{"formula": "Cr(IO3)3", "sg": "P63, no. 173", "xc": "r2SCAN+rVV10", "remark": "the magnetic order is undecided", "net magnetization [Bohr magnetons per atom]": 0.23}
{"formula": "Po2S3", "sg": "Pnma, no. 62", "xc": "r2SCAN+rVV10", "net magnetization [Bohr magnetons per atom]": 0.00}
{"formula": "nickel carbodiimide (NiCN2)", "sg": "P63/mmc, no. 194", "xc": "r²SCAN", "net magnetization [Bohr magnetons per atom]": 0.00}
{"formula": "RbTl4F5", "sg": "I4/m, no. 87", "xc": "r²SCAN", "net magnetization [Bohr magnetons per atom]": 0.00}
{"formula": "Cs2MgCrH6", "sg": "P-3m1, no. 164", "xc": "r²SCAN", "net magnetization [Bohr magnetons per atom]": 0.00}
{"formula": "Na4O(O2)", "sg": "Pmna, no. 53", "xc": "GGA-PBE", "net magnetization [Bohr magnetons per atom]": 0.00}
{"formula": "BaH3BO4", "sg": "R3", "xc": "r2SCAN+rVV10", "net magnetization [Bohr magnetons per atom]": 0.00}
{"formula": "CsBa2Cl5", "sg": "I4/mcm, no. 140", "xc": "r2SCAN+rVV10", "net magnetization [Bohr magnetons per atom]": 0.00}
{"formula": "Na2AgI4", "sg": "P-1, no. 2", "xc": "r²SCAN", "net magnetization [Bohr magnetons per atom]": 0.00}
{"formula": "GdMgNiSn", "sg": "F-43m, no. 216", "xc": "GGA-PBE", "net magnetization [Bohr magnetons per atom]": 0.00}
{"formula": "Sr2BiFeO6", "sg": "P21/c", "xc": "r2SCAN+U", "net magnetization [Bohr magnetons per atom]": 0.00}
{"formula": "EuGaBS4", "sg": "Ama2, no. 40", "xc": "r²SCAN", "remark": "the magnetic order is undecided", "net magnetization [Bohr magnetons per atom]": 1.00}
{"formula": "MnGeO4", "sg": "Pmn21", "xc": "r2SCAN+U", "net magnetization [Bohr magnetons per atom]": 0.00}
{"formula": "CeYAs", "sg": "I4/mmm, no. 139", "xc": "r²SCAN", "net magnetization [Bohr magnetons per atom]": 0.00}
{"formula": "LiRh2Ga", "sg": "Fm-3m, no. 225", "xc": "r²SCAN", "net magnetization [Bohr magnetons per atom]": 0.00}
{"formula": "RbMnF4", "sg": "P4/mmm, no. 123", "xc": "r2SCAN+U", "net magnetization [Bohr magnetons per atom]": 0.00}
{"formula": "TlCrF3", "sg": "P3121, no. 152", "xc": "r2SCAN+U+rVV10", "net magnetization [Bohr magnetons per atom]": 0.80}
{"formula": "trivanadium heptoxide (V3O7)", "sg": "I-4, no. 82", "xc": "GGA-PBE", "net magnetization [Bohr magnetons per atom]": 0.00}
{"formula": "RbLiSe", "sg": "P4/nmm", "xc": "r2SCAN+rVV10", "net magnetization [Bohr magnetons per atom]": 0.00}
{"formula": "Hf3Pt2Ge3", "sg": "Cmcm, no. 63", "xc": "r²SCAN", "net magnetization [Bohr magnetons per atom]": 0.00}
{"formula": "SrBeScF7", "sg": "P21/m, no. 11", "xc": "r²SCAN", "net magnetization [Bohr magnetons per atom]": 0.00}
{"formula": "manganic sulfate (Mn2(SO4)3)", "sg": "C2, no. 5", "xc": "r2SCAN+U", "remark": "the magnetic order is undecided", "net magnetization [Bohr magnetons per atom]": 0.47}
{"formula": "MnCoNiGe", "sg": "F-43m, no. 216", "xc": "GGA-PBEsol", "net magnetization [Bohr magnetons per atom]": 1.15, "experiment": "MnCoNiGe (alloy, Fm-3m): saturation moment per atom = 1.025 μB (5 K, magnetisation isotherm to 50 kOe)"}
{"formula": "Al2(CN2)3", "sg": "C2/m", "xc": "r²SCAN", "net magnetization [Bohr magnetons per atom]": 0.00}